First-principles data

We ran hybrid DFT (HSE06) on GaB3As3P (space group P3m1) and found that its theoretical VBM–CBM gap is 0.0 eV.
When HIIn (space group Immm) is calculated with DFT (PBEsol), the average volume per atom is 29 Å³ per atom.
When CoPtRh2 (space group I-4m2) is calculated with SevenNet-l3i5 (machine-learned potential) (remark: without LO-TO splitting), the highest Γ-point phonon frequency is 170 cm-1.
When CGeSi3 (space group R3m) is calculated with mBEEF (remark: doubtful: it includes the strain energy of another functional's geometry), the formation enthalpy is 0.4 eV per atom.
When Ag8Al (space group I4/mmm) (+3% biaxial strain in the (110) plane, other dimensions held) is calculated with DFT (r2SCAN), the mean nearest-neighbour (NN) spacing is 2.885 angstrom, the minimum distance from Al to its nearest neighbors is 2.896 angstrom and the longest center-to-vertex distance in the Al coordination polyhedron is 2.956 angstrom.
When As2Cu2Ga4S3Se (space group C2) is calculated with hybrid DFT (HSE06) (remark: doubtful: it includes the strain energy of another functional's geometry), the CuGa2AsSe2–CuGa2AsS2 mixing energy (I-4m2 endmembers as reference) is 1.024 meV/atom.
We ran vdW-DF on F6PbRb2Zn (space group Fm-3m) (at 5 GPa) and found that its average volume per atom is 17 Å³ per atom.
We ran DFT (PBEsol) on HfCuP (space group P-6m2) (remark: without LO-TO splitting) and found that its highest Γ-point phonon frequency is 419 cm-1.
When InAlB2Sb4 (space group Pmm2) is calculated with r2SCAN+SOC, the average volume per atom is 25 Å³ per atom.
We ran DFT (r2SCAN) on AsCsLi4PRb (space group Pmm2) and found that its highest zone-center phonon frequency of the computed cell is 461.1 cm-1 and its CsRbLi4As2–CsRbLi4P2 mixing energy (Pmm2 endmembers as reference) is 2.072 meV/atom.
We ran MACE-MPA-0 (machine-learned potential) on Na2ZrO3 (sodium zirconate) (space group Cmmm) and found that its formation enthalpy is -2.6 eV per atom. Experiment gives Na2ZrO3 (C2/c) a formation enthalpy of -1686 kJ/mol (powder, 298.15 K, hydrofluoric-acid solution calorimetry).
When Cd2HfO4 (space group C2/m) (+2.25% biaxial strain in the (001) plane, other dimensions held) is calculated with PET-MAD-S 1.6 (machine-learned potential) (remark: without LO-TO splitting), the highest Γ-point phonon frequency is 669 cm-1.
When S4VY (space group I4_1/amd) is calculated with DFT (LDA), the CBM effective mass is 0.45 mₑ.
We ran DFT (LDA) on chalcopyrite copper gallium sulfide (-1% uniaxial strain along [110]) and found that its theoretical minimum direct band gap is 0.954 eV. As measured, unstrained CuGaS2 (I-42d) has a band gap of 2.49 eV.
When Y2PdAg (space group Fm-3m) is calculated with PET-OMAD-S (machine-learned potential), the polycrystalline P-wave velocity is 4.048 km/s, the shear sound speed (polycrystalline) is 1.991 km/s and the Θ_D (elastic) is 238.5 K.
We ran DFT (LDA) on defect chalcopyrite Al2HgSe4 (space group I-4) and found that its average volume per atom is 24 Å³ per atom. Measurements on Al2HgSe4 (I-4) find a volume of 24.99 Å³/atom (diffraction).
We ran DFT (PBEsol) on CsCN (cesium cyanide) (space group Pmmn) (remark: doubtful) and found that its harmonic average of the effective mass of holes over crystal directions is 1.984 mₑ.
We ran DFT (r2SCAN) on O9Si4Sr (space group P-6c2) and found that its average volume per atom is 12 Å³ per atom.
When F6RhTl (space group R-3) is calculated with PET-MAD-S 1.6+D3(BJ) (machine-learned potential), the C44 is 39.70 GPa, the Poisson's ratio (Voigt–Reuss–Hill average) is 0.301, the polycrystalline P-wave velocity is 3.567 km/s, the shear sound speed (polycrystalline) is 1.903 km/s and the Θ_D (elastic) is 268.1 K.
When spinel cadmium indate (space group Fd-3m) (+1% biaxial strain in the (110) plane) is calculated with r2SCAN+D3(BJ)-ATM, the theoretical minimum direct band gap is 1.574 eV.
When Ga6NPSb4 (space group C222) is calculated with DFT (r2SCAN), the average distance from P to its 4 nearest neighbors is 2.533 angstrom.
We ran DFT (PBEsol) on CoCu5 (space group Cmmm) and found that its average volume per atom is 11 Å³ per atom.
When ordered Hf1.25Zr0.75O (space group Cm) is calculated with SevenNet-0 (machine-learned potential), the average volume per atom is 16 Å³ per atom.
When CsRbLi2Te2 (space group P4mm) is calculated with DFT (PBEsol), the theoretical VBM–CBM gap is 2.2 eV.
When AlCr3 (space group Fm-3m) is calculated with DFT (PBEsol) (remark: doubtful), the average volume per atom is 12 Å³ per atom.
We ran DFT (r2SCAN) on HfPdCuIn (space group F-43m) (+4.5% biaxial strain in the (110) plane) (remark: without LO-TO splitting) and found that its highest Γ-point phonon frequency is 170 cm-1.
We ran DFT (PBEsol) on AlBi3Ga3P (space group Pmm2) and found that its N(E) within ~0.4 eV of E_F is 0.090 states/eV per atom, its G_VRH is 25.36 GPa, its Hill Young's modulus E_H is 64.99 GPa, its highest zone-center phonon frequency of the computed cell is 351.1 cm-1, its Poisson's ratio (Voigt–Reuss–Hill average) is 0.281 and its polycrystalline P-wave velocity is 3.569 km/s.
When NbNi2 (space group C2/m) is calculated with PET-OMat-S (machine-learned potential), the highest zone-center phonon frequency of the computed cell is 269.7 cm-1.
We ran hybrid DFT (HSE06) on CdHgSe4Zn2 (space group P3m1) and found that its theoretical VBM–CBM gap is 1.1 eV.
We ran r2SCAN+D4 on Ga2AlBP4 (space group Amm2) (-1.5% uniaxial strain along [010]) and found that its minimum optical phonon frequency ω_min at the Γ point (imaginary modes negative) is 87.35 cm-1.
We ran DFT (PBEsol) on FeNbTa (space group Imma) and found that its average volume per atom is 15 Å³ per atom.
We ran DFT (PBEsol) on ordered Sn0.6Ge0.4 (space group R3m) and found that its average volume per atom is 30 Å³ per atom.